Computed values

GGA-PBEsol gives WIr2Al8 (Immm, No. 71) a N(E) within ~0.4 eV of EF of 0.260 states/eV per atom, a Hill shear modulus of 95.78 GPa, an E_VRH of 239.4 GPa, a ν_VRH of 0.249, a longitudinal wave velocity of the polycrystalline aggregate of 6.035 km s⁻¹ and a transverse sound velocity vt of the polycrystalline aggregate of 3.486 km s⁻¹.
OFR2 gives Mg5Sc4 (I4/mmm) a N(E) within ~0.4 eV of EF of 0.971 states/eV per atom.
r²SCAN gives a neutral niobium-on-zirconium antisite (site 1 of 2) in Zr2Ti2NbN5 (R3m, No. 160) (40-atom cell) (remark: doubtful: the cells may differ in a second way, such as a distortion that only some of them made, so their differences needn't come from the stated change) a N(E) within ~0.4 eV of EF of 0.376 states/eV per atom.
optB88-vdW predicts that a neutral gold monovacancy in Ba2SrAu (P4/mmm, No. 123) (32-atom cell) has a N(E) within ~0.4 eV of EF of 1.113 states/eV per atom.
GGA-PBEsol gives a neutral zinc monovacancy (6-fold site) in SrZn2In (R3m, No. 160) (32-atom cell) a N(E) within ~0.4 eV of EF of 0.519 states/eV per atom.
GGA-PBEsol predicts that CrNiGe (Cmcm) has a N(E) within ~0.4 eV of EF of 0.664 states/eV per atom and a maximum site-projected spin moment of 2.279 μB.
r²SCAN+SOC predicts that a cadmium-on-zinc substitution in YIrZn (P31m, No. 157) (1 in 9) has a N(E) within ~0.4 eV of EF of 0.460 states/eV per atom.
r²SCAN predicts that a neutral palladium monovacancy in ZrRhPdAu (Pmmm, No. 47) (32-atom cell) (remark: doubtful: the average over energy may be far from the value at the Fermi level itself, and can even change the other way) has a N(E) within ~0.4 eV of EF of 0.364 states/eV per atom.
r²SCAN gives a ruthenium-on-vanadium substitution (7-fold site) in V5S4 (I4/m, No. 87) (6.67% Ru) a N(E) within ~0.4 eV of EF of 0.595 states/eV per atom.
optB88-vdW predicts that a neutral Ga vacancy in Ti5GaSi2 (I4/mcm) (32-atom cell) has a N(E) within ~0.4 eV of EF of 1.209 states/eV per atom.
GGA-PBEsol predicts that Mn8Al7As (Fd-3m, No. 227) (far pair) has a N(E) within ~0.4 eV of EF of 0.974 states/eV per atom, a spin polarization near EF of -75.55 %, a total spin magnetic moment of the cell of 25.01 μB and a maximum site-projected spin moment of 1.915 μB.
GGA-PBEsol gives a neutral cobalt monovacancy (site 3 of 3) in IrCo6Pt (Pmmm, No. 47) (32-atom cell) a N(E) within ~0.4 eV of EF of 1.263 states/eV per atom, a spin polarization near EF of -39.61 %, a total spin magnetic moment of the cell of 40.78 μB and a maximum site-projected spin moment of 1.805 μB.
MS-PBEl gives a niobium-on-titanium substitution in TiMnFe4 (F-43m, No. 216) (1 in 4) (remark: doubtful) a N(E) within ~0.4 eV of EF of 0.599 states/eV per atom, a spin polarization near EF of 2.20 %, a total spin magnetic moment of the cell of 44.74 μB and a maximum site-projected spin moment of 3.706 μB.
HLE17 gives Nb substituting for Ta in Cs2TaClBr5 (I4mm) (1 in 4) a N(E) within ~0.4 eV of EF of 0.876 states/eV per atom.
LDA predicts that face-centered cubic Ni has a N(E) within ~0.4 eV of EF of 1.600 states/eV per atom, a spin polarization near EF of -59.12 % and a maximum site-projected spin moment of 0.605 μB. As measured, it has an ordered moment of 0.6 μB (for Ni, reduced to saturation at 0 K).
HSE gives a neutral copper monovacancy in Pt2Cu2Al (R-3m, No. 166) (35-atom cell) a N(E) within ~0.4 eV of EF of 0.427 states/eV per atom.